Simulation summary

1. CGe3 in R3m, neutral Ge-on-C antisite defect, simulation box of 28 atoms: AM05 density of states within about 0.4 eV of the Fermi level 0.130 states/eV per atom
2. AgAsK2 in Cmcm: DFT (PBE) volume 30.9 Å³ per atom; vs experiment: AgAsK2 (C2221): volume 29.86 Å³/atom (diffraction)
3. CdPbSnTe3 (11-20) in P3m1, thickness t = 6.6 Å: DFT (r2SCAN) (remark: doubtful: the cell's symmetry or starting geometry may have kept it from a lower structure) mean distance to the nearest neighbour 2.879 Å, distance between the film's outermost nuclei 4.850 Å, shortest distance between two atoms 2.721 Å
4. BiSbTe3 in R3m, two-dimensional crystal, 2 layers thick: PBE+D3 (remark: doubtful) ionization energy 4.78 eV
5. AlGaIn2Sb4 in Cm: DFT (PBE) volume 33.1 Å³ per atom
6. Ga4In2S3Se3 in Cm: PET-OMAD-S+D3(BJ) (machine-learned potential) volume 23.0 Å³ per atom
7. BaSrZr2O6 in Cmcm: rSCAN (remark: doubtful) hole mass (harmonic mean over directions) 2.088 m_e
8. GeSSe, neutral S vacancy defect in a sheet, simulation box of 36 atoms: DFT (LDA) net spin moment of the cell 0.000 μB, largest spin moment on one atom 0.000 μB
9. InLiO in Cmmm, neutral In vacancy, under -0.8% of biaxial strain in the (110) plane (on the ordered crystal's own axes), 24-atom cell: DFT (LDA) density of states within about 0.4 eV of the Fermi level 0.128 states/eV per atom
10. rutile tin dioxide (001) in P4_2/mnm, thickness t = 6.4 Å: vdW-DF-cx electron affinity 6.35 eV; vs experiment: SnO2 (P42/mnm): electron affinity 4.5 eV
11. GeSi5N8 in I-4, C substituting for N (next to 1 Ge and 2 Si), 1 in 16: PBE+D3(BJ) theoretical widest gap near the Fermi level 1.975 eV, theoretical gap between filled and empty levels 1.091 eV
12. BaO9Sn3Sr2 in P-3m1: MACE-MPA-0 (machine-learned potential) shear modulus (Hill average) 80.00 GPa, Young's modulus (Hill average) 200.8 GPa, highest zone-centre vibration of the computed cell 735.1 cm⁻¹, Poisson's ratio (Hill average) 0.255, longitudinal speed of sound in a polycrystal 6.183 km/s, transverse speed of sound in a polycrystal 3.546 km/s
13. β-NaFeO2-type magnesium silicon nitride (010), thickness t = 6.5 Å: DFT (r2SCAN) electron affinity 2.39 eV
14. MgO6Sn2Zn in R3, neutral Sn-on-Zn antisite defect, 40 atoms per supercell, pure elements as reference: DFT (PBEsol) formation energy 1.77 eV
15. Ga3InO6 in R3, neutral Ga vacancy defect (site 2 of 3), simulation box of 40 atoms: DFT (PBEsol) net spin moment of the cell 3 μB, largest spin moment on one atom 0.321 μB
16. TiSe2 (titanium diselenide), two-dimensional crystal: DFT (PBEsol) density of states within about 0.4 eV of the Fermi level 0.297 states/eV per atom
17. Sr2N (strontium subnitride) in R-3m, (11-20) slab, thickness t = 7.6 Å: r2SCAN+D3(BJ) electron affinity 1.95 eV
18. Bi3SbTe6 in Pm, two-dimensional crystal, layer number N = 1: revPBE+D3 electron affinity 3.91 eV
19. AlGa2InO6 in R3, neutral Al-on-In antisite defect, 40 atoms per supercell, pure elements as reference: PW91 (remark: doubtful: it includes the strain energy of another functional's geometry) formation energy -3.40 eV
20. AlC2Ta2Ti in P3m1, Nb dopant on a Ta site (site 2 of 4), 8.33% Nb doping: DFT (PBEsol) density of states within about 0.4 eV of the Fermi level 0.335 states/eV per atom
21. Mg3ZnO4 in Pm-3m: DFT (PBE) volume 9.8 Å³ per atom
22. VSe2 in P-3m1: vdW-DF-cx density of states within about 0.2 eV of the Fermi level 0.796 states/eV per atom, mean Fermi velocity 3.062 10⁵ m/s, largest spin moment on one atom 0.000 μB
23. MoPt2, (001) film, about 12 Å thick, with Ag for the outermost Pt: DFT (PBE) density of states within about 0.2 eV of the Fermi level 0.727 states/eV per atom
24. Sb2S3 (antimony trisulfide) in R-3m, neutral S vacancy defect (3-fold site), simulation box of 35 atoms: HSE06@PBE theoretical widest gap near the Fermi level 0.532 eV, theoretical gap between filled and empty levels 0.532 eV; vs experiment: undoped Sb2S3 (orthorhombic, Pnma): band gap 1.7 eV (300 K)
25. BN (boron nitride) in P-6m2, two-dimensional crystal, 2 layers thick: non-SCC DFTB+LJ (tight binding) (remark: doubtful: it includes the strain energy of another functional's geometry) cleavage energy 0.60 J/m²
26. Mg4O5Zn in Immm: DFT (PBE) shear modulus (Hill average) 104.1 GPa, Young's modulus (Hill average) 255.2 GPa, Poisson's ratio (Hill average) 0.225, longitudinal speed of sound in a polycrystal 8.411 km/s, transverse speed of sound in a polycrystal 5.009 km/s
27. CsI (cesium iodide), film, in (110) orientation,, ≈11-Å-thick layer: HSEsol theoretical band gap 4.38 eV
28. LaLuSi2O7 in C2, Al substituting for Si, 25% Al: hybrid DFT (HSE06) theoretical widest gap near the Fermi level 5.531 eV, theoretical gap between filled and empty levels 0.414 eV, net spin moment of the cell 1 μB, largest spin moment on one atom 0.541 μB
29. Ga3AsSb2 in Cmc21, (110) surface, 4.1 Å film: DFT (PBEsol) electron affinity 3.77 eV
30. Bi2Ga2InSb in P3m1, neutral Bi-on-In antisite defect, simulation box of 24 atoms: LAK density of states within about 0.4 eV of the Fermi level 0.137 states/eV per atom
31. C49 hafnium disilicide in Cmcm, neutral Hf-on-Si antisite defect (next to 6 Hf and 2 Si), Si-rich limit, 30-atom supercell: DFT (PBEsol) formation energy 3.29 eV
32. As2Cd2Eu in P-3m1: DFT (PBEsol) lattice constant a 4.418 Å, lattice constant c 7.084 Å, density 7.304 g/cm³, mean distance to the nearest neighbour 2.772 Å, shortest distance between two atoms 2.699 Å; vs experiment: a = 4.432, c = 7.304 Å (trigonal hP5, 100 K, synchrotron powder XRD)